Crystal; Space group; Case; observed; Method; Remark; Result
Ga7NP3Bi3; R3m; -; -; DFT (r2SCAN); -; near-Fermi-level density of states (DOS, window half-width ≈ 0.4 eV) 0.176 states/eV per atom
cesium lithium scandium bromide CsLi2ScBr6; R-3; -; -; optB88-vdW; -; "elastic constant C33 28.29 GPa; elastic constant C44 6.11 GPa; Hill-averaged Poisson ratio 0.296; polycrystalline longitudinal sound velocity 2.929 km s⁻¹; transverse sound velocity vt of the polycrystalline aggregate 1.577 km s⁻¹; elastic-constant Debye temperature TD 164.5 K"
Ba4HfGe3O12; P4/mmm; -; -; DFT (PBEsol); -; incompressibility 168 GPa
RbLi2BiBr3Cl3; P1; -1% biaxial strain in the (100) plane; -; DFT (PBEsol); without LO-TO splitting; highest optical phonon frequency at Γ 287 cm^-1
GeSb3; R-3m; -; -; MACE-MPA-0 (machine-learned potential); doubtful; ΔE_mix vs. R-3m Sb and R-3m Ge 22.27 meV per atom
ordered Sr0.5Ca0.5La2CSn; I4/mmm; -; -; DFT (r2SCAN); -; enthalpy of formation -0.6 eV per atom
SrPdAuAg; I-4m2; -; -; hybrid DFT (HSE06); -; "near-Fermi-level density of states (DOS, window half-width ≈ 0.2 eV) 0.224 states/eV per atom; mean Fermi speed 9.924 10⁵ m/s"
Rh-Pt compound RhPt5; C2/m; -; -; hybrid DFT (HSE06); without LO-TO splitting; highest optical phonon frequency at Γ 209 cm^-1
Ga4P2AsSb; P-4m2; -; -; DFT (PBEsol); -; "transverse sound velocity vt of the polycrystalline aggregate 2.958 km s⁻¹; elastic-constant Debye temperature TD 345.3 K"
spinel CdIn2O4; Fd-3m; -1% uniaxial strain along [001]; unstrained CdIn2O4 (Fd-3m): volume = 13.75 Å³/atom (diffraction); r2SCAN+D4; -; volume 14 A^3/atom
Ti-Pt-Au compound TiPtAu; P4/nmm; -; -; PET-MAD-S 1.6 (machine-learned potential); -; "elastic constant C44 69.67 GPa; Hill-averaged Poisson ratio 0.367"
nickel gallium silicide Ni2GaSi; P63/mmc; at the lattice parameters of Ni2GaAl; -; DFT (PBEsol); -; near-Fermi-level density of states (DOS, window half-width ≈ 0.2 eV) 0.311 states/eV per atom
lithium calcium zinc antimonide Li2CaZnSb2; P-4m2; -; -; PET-OMat-S (machine-learned potential); -; "elastic constant C44 12.15 GPa; Hill-averaged Poisson ratio 0.301; polycrystalline longitudinal sound velocity 3.793 km s⁻¹; transverse sound velocity vt of the polycrystalline aggregate 2.022 km s⁻¹; elastic-constant Debye temperature TD 226.5 K"
ordered Cs2CdSe1.5S0.5; Cm; -; -; DFT (PBEsol); -; enthalpy of formation -1.0 eV per atom
ordered AlAs0.2Sb0.8; Imm2; external pressure of 2 GPa; -; vdW-DF2; -; volume 30 A^3/atom
roquesite (CuInS2); -; external pressure of 3 GPa; -; DFT (r2SCAN); -; volume change -3.550 %
Ti2AlSn; I-4m2; -; -; PET-OMat-S (machine-learned potential); -; incompressibility 109 GPa
ordered Ti0.5Zr0.5VSi; I4mm; -; -; DFT (PBEsol); -; "elastic constant C33 336.6 GPa; elastic constant C44 97.88 GPa; Hill-averaged Poisson ratio 0.331"
TiTaSi4; F222; -; -; hybrid DFT (HSE06); -; calculated E_gap 0.0 eV
TiVSi2; Pmn21; -; -; DFT (LDA); -; near-Fermi-level density of states (DOS, window half-width ≈ 0.2 eV) 0.663 states/eV per atom
VFe2Ni; R-3m; on the lattice of MnFe2Ni; -; DFT (r2SCAN); "doubtful; without LO-TO splitting"; highest optical phonon frequency at Γ 326 cm^-1
TiSi4C5; P3m1; -; -; r2SCAN+D3(BJ); -; volume 11 A^3/atom
Sc-Rh-Pt-Pd compound ScRhPtPd; Pmmm; -; -; HSEsol+SOC; -; "near-Fermi-level density of states (DOS, window half-width ≈ 0.2 eV) 0.722 states/eV per atom; mean Fermi speed 4.636 10⁵ m/s"
BSe; R-3m; -2% biaxial strain in the (0001) plane; -; r2SCAN+D3(BJ); -; "unit-cell parameter a 3.186 Å; crystallographic density Dx 4.770 g/cc; average nearest-neighbor distance 1.871 Å; minimum distance from Se to its nearest neighbors 2.063 Å; longest Se–neighbour distance in the first coordination sphere 2.063 Å"